DFT results

ordered NaSi0.75Ge0.25 in Pmm2 (-1% biaxial strain in the (010) plane) was studied in PET-OMAD-S (machine-learned potential), where its atomic volume equals 23.2 Å³/atom.
Within PET-OMAD-S (machine-learned potential), ordered Mo0.5W0.5S3 in P4mm is found to have an atomic volume of 28.4 Å³/atom.
UAu2 in Cmmm (+1% biaxial strain in the (001) plane) was studied in r²SCAN, where its atomic volume equals 21.0 Å³/atom. When unstrained UAu2 (P-3m1) is measured, the volume is 20.30 Å³/atom (diffraction).
Within LDA, orthorhombic Ti3Sn (at 8 GPa) is found to have an atomic volume of 16.0 Å³/atom.
GaAl4BSb6 in P3m1 was studied in HSEsol, where its atomic volume equals 26.8 Å³/atom.
Al3B5N5As3 in P3m1 was studied in r²SCAN+rVV10, where its atomic volume equals 11.2 Å³/atom.
Ba4Pt in Pm-3m (+1.5% biaxial strain in the (001) plane) was studied in PBEsol, where its atomic volume equals 49.4 Å³/atom.
Within SevenNet-0+D3(BJ) (machine-learned potential), BiNS2F6 in Cmmm (remark: doubtful: it relaxed to a cell whose proportions differ from the given one's by over 8%) is found to have an atomic volume of 15.9 Å³/atom.